{"compound": "PtNiSi", "space_group": "#216", "system": "biaxially strained by +1.5% in the (110) plane", "method": "SevenNet-0 (machine-learned potential)", "volume [Å³ per atom]": 14.3}
{"compound": "Ba2SnTiO6", "space_group": "#225", "system": "[110] axis strained uniaxially by -2%", "method": "PET-MAD-S 1.6 (machine-learned potential)", "volume [Å³ per atom]": 13.3}
{"compound": "Pb4S3Se", "space_group": "#166", "system": "at a pressure of 6 GPa", "method": "PW91", "volume [Å³ per atom]": 25.6}
{"compound": "hexagonal-diamond Ge", "expt.": "Ge (Fd-3m): volume = 22.63 Å³/atom (diffraction)", "method": "PET-MAD-S 1.6 (machine-learned potential)", "volume [Å³ per atom]": 23.0}
{"compound": "TiNbAl2", "space_group": "#123", "method": "DFT (PBE)", "volume [Å³ per atom]": 16.5}
{"compound": "YSc2GaN4", "space_group": "#119", "method": "DFT (PBE)", "volume [Å³ per atom]": 12.1}
{"compound": "HfZrCl8", "space_group": "#3", "system": "biaxially strained by +3% in the (001) plane", "method": "PBE+D3(BJ)", "volume [Å³ per atom]": 28.8}
{"compound": "cubic SrHfO3", "space_group": "Pm-3m", "system": "at 2 GPa", "method": "DFT (PBEsol)", "volume [Å³ per atom]": 13.8}
{"compound": "FeB-type TiSi", "space_group": "#62", "system": "[001] axis strained uniaxially by -1.5%", "method": "DFT (PBE)", "volume [Å³ per atom]": 14.8}
{"compound": "In2AlP3", "space_group": "P3m1", "system": "-1.6% uniaxial strain along [0001]", "method": "DFT (PBE)", "volume [Å³ per atom]": 24.2}
{"compound": "hcp Mg", "space_group": "#194", "system": "biaxially strained by -2.4% in the (11-20) plane", "expt.": "unstrained Mg (P63/mmc): volume = 23.24 Å³/atom (diffraction)", "method": "vdW-DF-cx", "volume [Å³ per atom]": 22.2}
{"compound": "Ti3Cr7Si6", "space_group": "P-62m", "method": "DFT (PBE)", "volume [Å³ per atom]": 13.0}
{"compound": "MgZn4S4Se", "space_group": "#160", "system": "biaxially strained by +1.2% in the (0001) plane", "method": "DFT (PBEsol)", "volume [Å³ per atom]": 20.8}
{"compound": "HfSiC2", "space_group": "#156", "method": "DFT (PBE)", "volume [Å³ per atom]": 13.4}
{"compound": "SnGe8Si", "space_group": "#8", "system": "biaxially strained by -1.5% in the (001) plane", "method": "SevenNet-0 (machine-learned potential)", "volume [Å³ per atom]": 24.1}
{"compound": "Co2MoVP4", "space_group": "P-6m2", "method": "PET-OMat-S (machine-learned potential)", "volume [Å³ per atom]": 13.0}
{"compound": "wurtzite AlAs", "space_group": "#186", "expt.": "AlAs (F-43m): volume = 22.67 Å³/atom (diffraction)", "method": "PET-OMat-S (machine-learned potential)", "volume [Å³ per atom]": 23.6}
{"compound": "CsCl-type CsBr", "space_group": "#221", "method": "vdW-DF-C09", "volume [Å³ per atom]": 36.0}
{"compound": "MnFe2", "space_group": "Cmmm", "system": "+0.5% biaxial strain in the (001) plane", "method": "MEAM (force field)", "volume [Å³ per atom]": 12.0}
{"compound": "ThRu2Ge2", "space_group": "#139", "system": "[110] axis strained uniaxially by +1.6%", "method": "DFT (PBEsol)", "volume [Å³ per atom]": 18.0}
{"compound": "B20 CoSi", "method": "r2SCAN meta-GGA", "volume [Å³ per atom]": 10.5}
{"compound": "ZrSi2C3", "space_group": "#119", "method": "r2SCAN meta-GGA", "volume [Å³ per atom]": 12.3}
{"compound": "hexagonal BaTiO3", "space_group": "#194", "system": "[0001] axis strained uniaxially by +2%", "expt.": "unstrained BaTiO3 (P63/mmc): volume = 13.21 Å³/atom (296 K, diffraction)", "method": "rigid-ion Morse (force field)", "volume [Å³ per atom]": 13.5}
{"compound": "InAlN2", "space_group": "#33", "method": "PET-OMAD-S (machine-learned potential)", "volume [Å³ per atom]": 12.7}
{"compound": "Pb5STe4", "space_group": "#139", "system": "at a pressure of 1.5 GPa", "method": "PET-MAD-S 1.6 (machine-learned potential)", "volume [Å³ per atom]": 32.4}
{"compound": "Al2PSb", "space_group": "#123", "method": "r2SCAN+D3(BJ)", "volume [Å³ per atom]": 19.6}
{"compound": "LaAlO3", "space_group": "#140", "expt.": "LaAlO3 (Pm-3m): volume = 11.11 Å³/atom (diffraction)", "method": "PBE+D3", "volume [Å³ per atom]": 11.0}
{"compound": "InCuO", "space_group": "#39", "system": "[100] axis strained uniaxially by -1%", "method": "revPBE", "volume [Å³ per atom]": 18.5}
{"compound": "WSSe", "space_group": "#156", "system": "[11-20] axis strained uniaxially by +0.75%", "method": "PBE+D3(BJ)", "volume [Å³ per atom]": 18.7}
{"compound": "In8PAs7", "space_group": "#121", "system": "at a pressure of 0.5 GPa", "method": "MACE-MPA-0+D3(BJ) (machine-learned potential)", "volume [Å³ per atom]": 28.1}
{"compound": "PbCd2S2Se", "space_group": "#156", "method": "DFT (PBE)", "volume [Å³ per atom]": 30.5}
{"compound": "vacancy-ordered double perovskite Cs2TeCl6", "expt.": "volume = 31.65 Å³/atom (diffraction)", "method": "MACE-MPA-0 (machine-learned potential)", "volume [Å³ per atom]": 36.0}